Computed values

When AlLuO6Sc2 in P-6m2, hexagonal is calculated with SevenNet-0 (machine-learned potential), the elastic stiffness constant C44 is 78.40 GPa, the Poisson's ratio from the Hill-averaged bulk and shear moduli is 0.321, the longitudinal wave velocity of the polycrystalline aggregate is 6.950 km/s, the polycrystalline shear wave velocity is 3.571 km/s and the θ_D from elastic constants is 518.2 K.

We ran GFN1-xTB (tight binding) on Sn2GeSi7 in R3m and found that its elastic stiffness constant C44 is 25.05 GPa, its Poisson's ratio from the Hill-averaged bulk and shear moduli is 0.321, its Vickers hardness (empirical model) is 4.355 GPa, its longitudinal wave velocity of the polycrystalline aggregate is 5.591 km/s, its polycrystalline shear wave velocity is 2.871 km/s and its θ_D from elastic constants is 331.7 K.

When B6N5P in P-6m2, hexagonal is calculated with GFN1-xTB (tight binding), the elastic stiffness constant C44 is 2.30 GPa and the Poisson's ratio from the Hill-averaged bulk and shear moduli is 0.302.

When CoFePd in I4mm, tetragonal is calculated with MACE-MPA-0 (machine-learned potential) (remark: doubtful: it relaxed to a cell whose proportions differ from the given one's by over 8%), the elastic stiffness constant C44 is 92.71 GPa, the Poisson's ratio from the Hill-averaged bulk and shear moduli is 0.334, the longitudinal wave velocity of the polycrystalline aggregate is 4.952 km/s, the polycrystalline shear wave velocity is 2.474 km/s and the θ_D from elastic constants is 351.0 K.

When Ga2IrRu in P4/mmm, tetragonal is calculated with PET-OMat-S (machine-learned potential), the elastic stiffness constant C44 is 79.88 GPa, the Poisson's ratio from the Hill-averaged bulk and shear moduli is 0.315, the longitudinal wave velocity of the polycrystalline aggregate is 5.015 km/s, the polycrystalline shear wave velocity is 2.607 km/s and the θ_D from elastic constants is 360.1 K.

When ClCo2N in P-4m2, tetragonal is calculated with PET-MAD-S 1.6 (machine-learned potential), the elastic stiffness constant C44 is 17.43 GPa, the Poisson's ratio from the Hill-averaged bulk and shear moduli is 0.375, the longitudinal wave velocity of the polycrystalline aggregate is 5.352 km/s, the polycrystalline shear wave velocity is 2.392 km/s and the θ_D from elastic constants is 347.0 K.

We ran PBEsol on AuAgZn2 in Fm-3m and found that its elastic stiffness constant C44 is 64.39 GPa and its Poisson's ratio from the Hill-averaged bulk and shear moduli is 0.406.

We ran PET-OMat-S (machine-learned potential) on Cd3Mg3S5Te in P3m1, trigonal and found that its elastic stiffness constant C44 is 14.97 GPa, its Poisson's ratio from the Hill-averaged bulk and shear moduli is 0.347, its longitudinal wave velocity of the polycrystalline aggregate is 4.375 km/s, its polycrystalline shear wave velocity is 2.115 km/s and its θ_D from elastic constants is 238.7 K.

When elemental ruthenium in Fm-3m, cubic is calculated with AM05, the elastic stiffness constant C44 is 271.5 GPa, the Poisson's ratio from the Hill-averaged bulk and shear moduli is 0.255, the longitudinal wave velocity of the polycrystalline aggregate is 6.990 km/s, the polycrystalline shear wave velocity is 4.008 km/s and the θ_D from elastic constants is 559.5 K. Measurements on Ru (P63/mmc) find a longitudinal speed of sound of 6.75 km/s (single crystal). Measurements on Ru (hcp, P63/mmc) find a Poisson's ratio of 0.25 and a transverse speed of sound of 3740 m/s. Measurements on Ru (hexagonal, P63/mmc) find a Debye temperature of 600 K.

When CNbSiV in R3m, rhombohedral is calculated with PET-MAD-S 1.6 (machine-learned potential), the elastic stiffness constant C44 is 106.6 GPa, the Poisson's ratio from the Hill-averaged bulk and shear moduli is 0.294, the longitudinal wave velocity of the polycrystalline aggregate is 7.273 km/s, the polycrystalline shear wave velocity is 3.927 km/s and the θ_D from elastic constants is 558.5 K.

We ran MACE-MPA-0 (machine-learned potential) on YAl3Ga2N6 in P3m1 and found that its elastic stiffness constant C44 is 116.5 GPa, its Poisson's ratio from the Hill-averaged bulk and shear moduli is 0.258, its longitudinal wave velocity of the polycrystalline aggregate is 8.171 km/s, its polycrystalline shear wave velocity is 4.665 km/s and its θ_D from elastic constants is 720.3 K.

We ran PET-OMat-S (machine-learned potential) on Ge3Nb3Ti2 in P63/mcm, hexagonal and found that its elastic stiffness constant C44 is 27.29 GPa.

When BInSb2 in P3m1, trigonal is calculated with PET-OMat-S (machine-learned potential), the elastic stiffness constant C44 is 20.15 GPa.

We ran PET-OMAD-S (machine-learned potential) on HfGeCSi in P3m1 and found that its elastic stiffness constant C44 is 44.20 GPa, its Poisson's ratio from the Hill-averaged bulk and shear moduli is 0.312, its longitudinal wave velocity of the polycrystalline aggregate is 4.968 km/s, its polycrystalline shear wave velocity is 2.599 km/s and its θ_D from elastic constants is 331.9 K.

When Cd3STe5Zn3 in P3m1, trigonal is calculated with PET-OMat-S+D3(BJ) (machine-learned potential), the elastic stiffness constant C44 is 14.31 GPa, the Poisson's ratio from the Hill-averaged bulk and shear moduli is 0.338, the longitudinal wave velocity of the polycrystalline aggregate is 3.486 km/s, the polycrystalline shear wave velocity is 1.726 km/s and the θ_D from elastic constants is 186.1 K.

When CoFeMnPt in P4mm, tetragonal is calculated with MACE-MPA-0 (machine-learned potential), the elastic stiffness constant C44 is 117.0 GPa and the maximum zone-centre phonon frequency ω_max of the modelled cell is 253.0 1/cm.

When Tl4TiSnF12 in P-3m1 is calculated with MACE-MPA-0 (machine-learned potential), the elastic stiffness constant C44 is 9.52 GPa, the Poisson's ratio from the Hill-averaged bulk and shear moduli is 0.343, the longitudinal wave velocity of the polycrystalline aggregate is 2.489 km/s, the polycrystalline shear wave velocity is 1.217 km/s and the θ_D from elastic constants is 155.6 K.

We ran LDA on rock-salt cadmium(II) telluride in Fm-3m, cubic and found that its elastic stiffness constant C44 is 17.13 GPa, its Poisson's ratio from the Hill-averaged bulk and shear moduli is 0.326, its longitudinal wave velocity of the polycrystalline aggregate is 3.537 km/s, its polycrystalline shear wave velocity is 1.796 km/s and its θ_D from elastic constants is 200.7 K. When CdTe (F-43m) is measured, the Debye temperature is 160.8 K (from elastic constants, limit T to 0 K). When CdTe (zincblende, F-43m) is measured, the Poisson's ratio is 0.41, the longitudinal speed of sound is 3.35 km/s and the transverse speed of sound is 1.7 km/s (300 K).

When Ge4SiSn in P3m1, trigonal is calculated with MACE-MPA-0 (machine-learned potential), the elastic stiffness constant C44 is 28.44 GPa, the Poisson's ratio from the Hill-averaged bulk and shear moduli is 0.294, the Vickers hardness (empirical model) is 4.840 GPa, the longitudinal wave velocity of the polycrystalline aggregate is 4.740 km/s, the polycrystalline shear wave velocity is 2.558 km/s and the θ_D from elastic constants is 291.9 K.

We ran SevenNet-0 (machine-learned potential) on Al2AsP in P3m1, trigonal and found that its elastic stiffness constant C44 is 31.64 GPa, its Poisson's ratio from the Hill-averaged bulk and shear moduli is 0.306, its Vickers hardness (empirical model) is 5.389 GPa, its longitudinal wave velocity of the polycrystalline aggregate is 6.519 km/s, its polycrystalline shear wave velocity is 3.447 km/s and its θ_D from elastic constants is 408.8 K.

We ran EAM (force field) on CoNiCu in P3m1 and found that its elastic stiffness constant C44 is 60.01 GPa, its Poisson's ratio from the Hill-averaged bulk and shear moduli is 0.302, its longitudinal wave velocity of the polycrystalline aggregate is 5.281 km/s, its polycrystalline shear wave velocity is 2.810 km/s and its θ_D from elastic constants is 417.1 K.

When Cd2MgS2Se in P3m1, trigonal is calculated with PET-OMat-S (machine-learned potential), the elastic stiffness constant C44 is 14.65 GPa.

We ran PET-OMat-S (machine-learned potential) on Hf4CAs4 in I4/mmm and found that its elastic stiffness constant C44 is 2.43 GPa.

We ran PET-OMAD-S (machine-learned potential) on Cd4SSe2Te in P3m1 and found that its elastic stiffness constant C44 is 13.06 GPa, its Poisson's ratio from the Hill-averaged bulk and shear moduli is 0.362, its longitudinal wave velocity of the polycrystalline aggregate is 3.534 km/s, its polycrystalline shear wave velocity is 1.645 km/s and its θ_D from elastic constants is 180.1 K.

When Cd2SSe2TeZn2 in P3m1, trigonal is calculated with Stillinger-Weber (force field), the elastic stiffness constant C44 is 28.59 GPa, the Poisson's ratio from the Hill-averaged bulk and shear moduli is 0.294, the longitudinal wave velocity of the polycrystalline aggregate is 4.495 km/s, the polycrystalline shear wave velocity is 2.429 km/s and the θ_D from elastic constants is 273.1 K.

We ran MACE-MPA-0 (machine-learned potential) on Cd2Zn6S5Se3 in P3m1 and found that its elastic stiffness constant C44 is 15.52 GPa.

When ScTlZn in P63/mmc, hexagonal is calculated with MACE-MPA-0 (machine-learned potential), the elastic stiffness constant C44 is 41.64 GPa, the Poisson's ratio from the Hill-averaged bulk and shear moduli is 0.260, the longitudinal wave velocity of the polycrystalline aggregate is 3.970 km/s, the polycrystalline shear wave velocity is 2.261 km/s and the θ_D from elastic constants is 272.5 K.

When B4N3P in P-6m2, hexagonal is calculated with GFN1-xTB (tight binding) (remark: doubtful: it relaxed to a cell whose proportions differ from the given one's by over 8%), the elastic stiffness constant C44 is 2.96 GPa.

When Se2SnSr in R-3m, rhombohedral is calculated with PET-OMat-S (machine-learned potential), the elastic stiffness constant C44 is 36.22 GPa, the Poisson's ratio from the Hill-averaged bulk and shear moduli is 0.256, the longitudinal wave velocity of the polycrystalline aggregate is 3.931 km/s, the polycrystalline shear wave velocity is 2.250 km/s and the θ_D from elastic constants is 239.4 K.

When Al2LaO6Sc in P4/mmm, tetragonal is calculated with MACE-MPA-0 (machine-learned potential), the elastic stiffness constant C44 is 97.93 GPa.

When cesium cadmium trichloride in R3m, rhombohedral (lattice parameters set to CsGeCl3 values) is calculated with PET-OMat-S (machine-learned potential), the elastic stiffness constant C44 is 8.40 GPa, the Poisson's ratio from the Hill-averaged bulk and shear moduli is 0.248, the longitudinal wave velocity of the polycrystalline aggregate is 2.813 km/s, the polycrystalline shear wave velocity is 1.629 km/s and the θ_D from elastic constants is 165.9 K.

When Hg2MgTe3 in P3m1, trigonal is calculated with PBEsol (remark: doubtful: the k-mesh, or the interpolation on it, may be too coarse), the elastic stiffness constant C44 is 9.76 GPa, the Poisson's ratio from the Hill-averaged bulk and shear moduli is 0.372, the longitudinal wave velocity of the polycrystalline aggregate is 2.887 km/s, the polycrystalline shear wave velocity is 1.302 km/s and the θ_D from elastic constants is 134.7 K.